- NiTa2Se7 (C2/m): DFT (r2SCAN) ΔE_f -0.69 eV/atom
- BaFe2As2O8 (P1): r2SCAN+U ΔE_f -1.92 eV/atom
- FeBO3 (P-31c): DFT (r2SCAN) ΔE_f -2.09 eV/atom
- Cs2BaSrCl6 (Fm-3m): DFT (r2SCAN) ΔE_f -2.60 eV/atom
- rhombohedral ZnIn2S4 (R3m): DFT-PBE ΔE_f -0.58 eV/atom
- Be4BN (I4_1/amd): DFT (r2SCAN) ΔE_f -0.34 eV/atom
- LiB3O5 (Amm2): r2SCANh ΔE_f -2.43 eV/atom; vs experimental value: Li2B6O10 (Pna21): formation enthalpy -1113.7 kcal/mol (polycrystal, 298 K, solution calorimetry)
- CoPtO3 (cobalt platinum oxide) (R-3): r2SCAN+U ΔE_f -0.95 eV/atom
- AuNbI6 (gold niobium iodide) (C2/m): r2SCAN+rVV10 ΔE_f -0.34 eV/atom
- M'-LuTaO4 (P2/c): DFT (r2SCAN) ΔE_f -3.52 eV/atom
- Eu2SiS4 (P21): DFT (r2SCAN) ΔE_f -1.77 eV/atom
- (PBr4)(IBr2) (P-421m): r2SCAN+D4 ΔE_f -0.29 eV/atom
- Eu6TeO12 (R-3): DFT (r2SCAN) ΔE_f -2.84 eV/atom
- AlGd2Ge2H (P4/mbm): DFT (r2SCAN) ΔE_f -0.61 eV/atom
- Dy-Pt-Au-In compound Dy2PtAu3In2 (Pn-3m): DFT-PBE ΔE_f -0.76 eV/atom
- CsAgCl2 (cesium silver chloride) (P4/nmm): rev-vdW-DF2 ΔE_f -1.37 eV/atom
- NaMnF4 (sodium manganese fluoride) (I4_1md): DFT (r2SCAN) ΔE_f -2.94 eV/atom
- LaBeSi (lanthanum beryllium silicide) (I4_1md): DFT (r2SCAN) ΔE_f -0.57 eV/atom
- Pb2Cs2Si2O7 (P-3m1): DFT (r2SCAN) ΔE_f -2.32 eV/atom
- TiGaGe (Fdd2), no spin: DFT (r2SCAN) ΔE_f -0.34 eV/atom
- Y3Sc2Si3 (P63/mcm): DFT-PBE ΔE_f -0.75 eV/atom
- LaCa2SbO6 (P2_1/c): DFT (r2SCAN) ΔE_f -2.85 eV/atom
- Li2MgSnSe4 (I-4): r2SCAN+rVV10 ΔE_f -1.09 eV/atom
- CeZnSi (cerium zinc silicide) (P6_3/mmc): DFT (r2SCAN) ΔE_f -0.67 eV/atom
- GaCrS3 (gallium chromium sulfide) (Fddd): DFT-PBE ΔE_f -0.66 eV/atom
- K3TaTe4 (potassium tantalum telluride) (Cmc2_1): DFT-PBE ΔE_f -0.79 eV/atom
- La-Al compound LaAl3 (Pm-3m), NM calculation: DFT-PBE ΔE_f -0.30 eV/atom; vs experimental value: LaAl3 (P63/mmc): formation enthalpy -176 kJ/mol, or -0.456 eV/atom (powder, direct calorimetry)
- LiNbF6 (lithium niobium fluoride) (R-3): DFT (r2SCAN) ΔE_f -3.38 eV/atom
- ScIrF6 (scandium iridium fluoride) (R-3): DFT (r2SCAN) ΔE_f -2.88 eV/atom
- Rb2ZrTe3 (rubidium zirconium telluride) (Cmcm): DFT-PBE ΔE_f -1.02 eV/atom
- thortveitite-type Mn2P2O7: DFT (r2SCAN) ΔE_f -2.34 eV/atom
- chalcopyrite In0.5Ga0.5P: DFT (r2SCAN) ΔE_f -0.44 eV/atom